TaAs (I41md); PBE; volume: 17.8 Å³/atom
KScAg4O4 (I-4m2); SevenNet-l3i5 (machine-learned potential); volume: 16.3 Å³/atom
N4Zr3 (I-43d); PET-OMat-S (machine-learned potential); volume: 16.0 Å³/atom
SZn (P3m1), under biaxial strain of -1.2% in the (0001) plane; Stillinger-Weber (force field); volume: 19.6 Å³/atom; vs experiment: unstrained SZn (8-layer polytype, P63mc): volume 19.71 Å³/atom (diffraction)
CrGa8W (C2/m); PET-OMat-S (machine-learned potential); volume: 15.5 Å³/atom
ordered Ge0.5Si0.5C (R3m), under biaxial strain of -1% in the (11-20) plane; GFN1-xTB (tight binding); volume: 11.6 Å³/atom
Ir3La (R-3m), under biaxial strain of +1.6% in the (0001) plane; PBEsol; volume: 18.5 Å³/atom
ordered Ga0.5Al0.5N (R3m); PBE+rVV10L; volume: 11.1 Å³/atom
cubic BaO3Zr (Pm-3m), Pm-3m starting model; PBE; volume: 15.3 Å³/atom; vs experiment: volume 14.73 Å³/atom (diffraction)
ordered AlSb0.25As0.75 (P-43m), under biaxial strain of +2.25% in the (001) plane; revTPSS; volume: 25.0 Å³/atom
cubic perovskite O3SrZr; PBE; volume: 14.5 Å³/atom; vs experiment: O3SrZr (Pnma): volume 13.79 Å³/atom (diffraction)
MgCd2S2Se (P3m1); PBEsol; volume: 25.0 Å³/atom
ordered InTe0.5Se0.25S0.25 (P3m1); r2SCAN+D3(BJ); volume: 31.9 Å³/atom
rutile O2Rh; MACE-MPA-0 (machine-learned potential); volume: 10.9 Å³/atom
rutile GeO2 (P42/mnm); PBEsol; volume: 9.4 Å³/atom; vs experiment: volume 9.21 Å³/atom (diffraction)
Na3V6N11 (P4bm); r²SCAN; volume: 13.9 Å³/atom
ordered Hf0.75Zr0.25O2 (I-42m), under biaxial strain of +1.5% in the (100) plane; PBE; volume: 11.7 Å³/atom
AgO2Y (P6_3/mmc); PBEsol; volume: 16.1 Å³/atom
EuGeNi (P2_1/c); PBE+U; volume: 21.3 Å³/atom
NbO4Sb (Pnna); SevenNet-0 (machine-learned potential); volume: 14.4 Å³/atom; vs experiment: NbO4Sb (Pna21): volume 13.47 Å³/atom (diffraction)
ordered MoSSe0.5Te0.5 (P3m1), uniaxially strained by +2% along [11-20]; PET-MAD-S 1.6+D3(BJ) (machine-learned potential); volume: 20.4 Å³/atom
corundum-type Ga2O3; PBEsol; volume: 9.7 Å³/atom; vs experiment: Ga2O3 (C2/m): volume 10.44 Å³/atom (273 K, diffraction)
Cu2Mg (I4/mmm), uniaxially strained by +3% along [100]; PET-MAD-S 1.6 (machine-learned potential); volume: 13.9 Å³/atom; vs experiment: unstrained Cu2Mg (Fd-3m): volume 14.42 Å³/atom (diffraction)
WMo (Amm2), -1.5% uniaxial strain along [010]; PBEsol; volume: 15.4 Å³/atom
ordered Ge0.75Si0.25 (R3m); PBE; volume: 23.0 Å³/atom
BaSrHf2O6 (Fm-3m); PBEsol; volume: 14.0 Å³/atom
NbO4Y (P2_1/c), under biaxial strain of -1.5% in the (100) plane; LDA; volume: 12.5 Å³/atom; vs experiment: unstrained NbO4Y (C2/c): volume 12.22 Å³/atom (diffraction)
Ta3WVC5 (Imm2), -1% biaxial strain in the (001) plane; PBEsol; volume: 10.3 Å³/atom
TiZrS4 (P-3m1), +1.2% biaxial strain in the (0001) plane; CHGNet 0.3.0+D3(BJ) (machine-learned potential); volume: 20.7 Å³/atom
fcc Re; optB88-vdW; volume: 15.0 Å³/atom; vs experiment: Re (P63/mmc): volume 14.71 Å³/atom (diffraction)
Cu2GeSTe2 (P3m1); PBEsol; volume: 19.2 Å³/atom
VS2 (P-3m1); LDA; volume: 15.5 Å³/atom